DFT results

Within r2SCAN, Cd2SSe [R3m] is found to have a lowest optical phonon at the zone centre (negative if imaginary) of 27.99 cm⁻¹.

Within MACE-MPA-0 (machine-learned potential), Ni2LaGe2 [I4/mmm] is found to have a formation energy of -0.70 eV per atom.

Within PBE, Pb2MnHfSi2 [C2/m] is found to have a magnetic moment of 0.58 μB per atom.

When NbSe2 (R3m) is measured, the volume is 21.62 Å³/atom (diffraction). 3R-NbSe2 was studied in GFN1-xTB (tight binding), where its volume equals 17.6 Å³ per atom.

When unstrained LaAlO3 (amorphous) is measured, the band gap is 5.6 eV. Within PBE0@PBE, cubic perovskite LaAlO3 (+1% axial strain in the [110] direction) is found to have a computed band gap of 5.73 eV.

Within PBE, Al2TiLaO6 [R32] (in the LaYAl2O6 lattice) (remark: without LO-TO splitting) is found to have a highest zone-center phonon of 703 cm⁻¹.

Ga2STe2 [R3m] was studied in LDA, where its density of states at the Fermi level equals 0.395 states/eV per atom.

Within MACE-MPA-0 (machine-learned potential), CaMgCuS3 [P-6] (+1% uniaxial strain along [0001]) is found to have an energy relative to the unstrained cell of 0.538 meV/atom and a uniaxial stress, positive in tension of 0.816 GPa.

Experimentally, unstrained GeO2 (argutite (tetragonal), P42/mnm) has a = 4.395, c = 2.852 Å. Experimentally, unstrained GeO2 (rutile structure, P42/mnm) has a density of 6.279 g/cm³ (298 K). Within PBE, argutite (GeO2) (+2% (100) biaxial strain) is found to have a lattice constant c of 2.966 Å, a density of 5.830 g/cm³, a mean distance to the nearest neighbour of 1.922 Å, a shortest distance from O to its first shell of neighbours of 1.922 Å, a longest distance from O to its first shell of neighbours of 1.949 Å and a strain normal to the (100) plane of -2.115 %.

TiHfSi2O8 [I-4m2] was studied in MACE-MPA-0 (machine-learned potential), where its shear modulus (Hill average) equals 98.33 GPa, its Young's modulus (Hill average) equals 255.5 GPa, its elastic constant C11 equals 364.8 GPa, its elastic constant C12 equals 88.66 GPa, its elastic constant C13 equals 143.3 GPa and its elastic constant C33 equals 453.4 GPa.

Cd5SSe4 [R-3m] was studied in PET-OMat-S (machine-learned potential), where its volume equals 23.2 Å³ per atom.

GaBiSe2Te [P3m1] (at 0.5 gigapascals) was studied in rev-vdW-DF2, where its volume equals 26.7 Å³ per atom.